Calculated properties

With PET-MAD-S 1.6 (machine-learned potential), we obtain for GaAlAsSb [P3m1] an arithmetic mean of the Voigt and Reuss shear moduli of 33.98 GPa, a polycrystalline Young's modulus (Hill) of 85.63 GPa, an elastic stiffness constant C11 of 108.7 GPa, an elastic stiffness constant C12 of 41.23 GPa, an elastic stiffness constant C13 of 26.26 GPa and an elastic stiffness constant C33 of 130.6 GPa.
Calculations on LiSbZr₂O₆ [#12] with HSE06@PBE yield a calculated minimum vertical band gap of 3.760 eV.
Calculations on Nb₂S₅ [#55] (P = 7.5 GPa) with PBE yield a near-Fermi-level density of states (DOS, window half-width ≈ 0.4 eV) of 0.443 states/eV per atom.
With HSE06@PBE, we obtain for BiYO₂Te [#107] (+0.8% strain applied along the [100] axis) a calculated band-gap energy of 1.49 eV.
With PET-OMat-S (machine-learned potential), we obtain for Fe₃Pt₂Mn [#123] a cell volume per atom of 12.8 Å³/atom.
With r2SCAN, we obtain for KOs2S6 [Fd-3m] (at 2 GPa) a near-Fermi-level density of states (DOS, window half-width ≈ 0.4 eV) of 0.779 states/eV per atom.
With EAM (force field), we obtain for AgAl [#187] (-0.8% isotropic strain within the (0001) plane) (remark: doubtful: it relaxed to a cell whose proportions differ from the given one's by over 8%) a cell volume per atom of 16.7 Å³/atom. When unstrained AgAl (R-3m) is measured, the volume is 17.18 Å³/atom (diffraction).
Calculations on 2H-WSe₂ (-1% isotropic strain within the (0001) plane) with rVV10 yield an orientationally averaged effective hole mass (harmonic average) of 0.944 m_0, an energy difference ΔE with respect to the unstrained lattice of 2.905 meV atom⁻¹ and an average in-plane stress (tensile positive) of -2.154 GPa. Measurements on WSe2 (1H monolayer, P63/mmc) find a hole mass of 0.42 m_e (monolayer, doped, scanning SET compressibility).
With HSE06@PBE, we obtain for GaAl₂N₃ [#71] (+1% isotropic strain within the (001) plane) a calculated minimum vertical band gap of 3.888 eV. When GaAl2N3 (alloy, P63mc) is measured, the band gap is 4.87 eV (film, optical transmittance and reflectance).
Calculations on CsInO2 [P63/mmc] with r2SCAN yield an orientationally averaged effective hole mass (harmonic average) of 0.995 m_0.
With r2SCAN, we obtain for WMoSe₄ [#187] (+1.5% biaxial strain in (0001), no Poisson relaxation) an orientationally averaged effective hole mass (harmonic average) of 0.775 m_0.
With PET-OMat-S+D3(BJ) (machine-learned potential), we obtain for Ba₂SrTi₃O₉ [#99] (+1.6% isotropic strain within the (001) plane) an energy difference ΔE with respect to the unstrained lattice of 5.722 meV atom⁻¹ and an average in-plane stress (tensile positive) of 4.459 GPa.